We ran HSE06@PBE on a neutral Al-on-In antisite in InGaAl2N4 [Pm] (32-atom cell) and found that its theoretical widest gap near the Fermi level is 3.385 eV and its theoretical gap between filled and empty levels is 3.385 eV. We ran PBE on the (110) surface of cubic TaC (11.1 Å film) and found that its mean distance to the nearest neighbour is 2.187 Å, its distance between the film's outermost nuclei is 9.530 Å and its shortest distance between two atoms is 2.104 Å. We ran WC on a (111) thin film of CaCd3 intermetallic (about 13 Å thick, with Bi for the outermost Ca) (remark: doubtful) and found that its density of states within about 0.2 eV of the Fermi level is 0.540 states/eV per atom. When the titanium platinum selenide TiPtSe4 [#12] is calculated with vdW-DF2, the density of states within about 0.4 eV of the Fermi level is 0.378 states/eV per atom. We ran PBE+D3 on the (110) surface of 3C-SiC (9.3 Å film, hydrogen-capped) (remark: doubtful: it includes the strain energy of another functional's geometry) and found that its surface energy relative to the bulk and H2 molecules is 0.074 J/m². We ran WC on a neutral V_{Se} center in Na2SeO3 [#150] (36-atom cell) and found that its theoretical widest gap near the Fermi level is 1.832 eV and its theoretical gap between filled and empty levels is 0.000 eV. When the (100) surface of PtCu2 intermetallic [#139] (5.5 Å film) is calculated with PBEsol, the surface energy is 2.01 J/m². When the (110) surface of rock-salt HfC (9.7 Å film) is calculated with PBE, the work function is 3.48 eV. As measured, HfC (Fm-3m) has a work function of 3.47 eV (298 K). We ran LDA on the tantalum tungsten sulfide TaW3S8 [#187] (remark: doubtful: it includes the strain energy of another functional's geometry) and found that its formation energy is -1.06 eV per atom. When the (11-20) surface of hafnium zirconium nitride HfZrN2 [#187] (4.7 Å film) is calculated with PBE, the work function is 3.67 eV. When AgInOSe [#24] is calculated with PBEsol (remark: doubtful), the density of states within about 0.4 eV of the Fermi level is 0.074 states/eV per atom. We ran WC on diamond cubic Si [#227] and found that its bulk modulus is 91 GPa. When it is measured, the bulk modulus is 98.8 GPa (isothermal). When the (001) surface of beta-Ga2O3 (22.3 Å film) is calculated with LDA, the ionization potential is 7.06 eV. We ran PBE+D3(BJ) on InAlBi2 intermetallic [#38] and found that its theoretical band gap is 0.00 eV. We ran PBE on CeSn3 intermetallic [#221] and found that its volume is 26.3 Å³ per atom. In experiments on it, the volume is 26.14 Å³/atom (diffraction). When the (001) surface of rutile-type CrO2 (7.3 Å film) is calculated with PBE, the electron affinity is 6.38 eV. When the (110) surface of beta-Sn (16.5 Å film) is calculated with RPBE (remark: doubtful: the k-mesh, or the interpolation on it, may be too coarse), the density of states within about 0.2 eV of the Fermi level is 0.621 states/eV per atom. We ran PET-OMat-S (machine-learned potential) on the (110) surface of OsCoSb4 [P2/m] (8.5 Å film) and found that its surface energy is 0.81 J/m². We ran PBEsol on a P_{Se} center (site 2 of 2) in Zn5S2Se2Te [#44] (1 in 6) and found that its lattice constant a is 3.952 Å, its lattice constant b is 3.915 Å, its lattice constant c is 28.26 Å, its mean distance from the doped site to its 4 nearest neighbours is 2.285 Å and its change in volume per atom is -0.919 %. We ran GFN1-xTB (tight binding) on Al substituting for Ge in Ge [Ia-3] (1 in 32) and found that its density of states within about 0.4 eV of the Fermi level is 0.226 states/eV per atom. We ran LDA on Si3H [P-3m1] (remark: doubtful: it includes the strain energy of another functional's geometry) and found that its formation energy is 0.02 eV per atom. We ran LAK on S [Pm-3m] and found that its theoretical band gap is 0.00 eV. When S (Fddd) is measured, the band gap is 2.5 eV. When the (100) surface of NbMo intermetallic [#65] (9.7 Å film) is calculated with PBE, the theoretical band gap is 0.00 eV. We ran PBEsol on the (010) surface of Co4SiGe3 [Cm] (7.3 Å film) and found that its work function is 4.82 eV.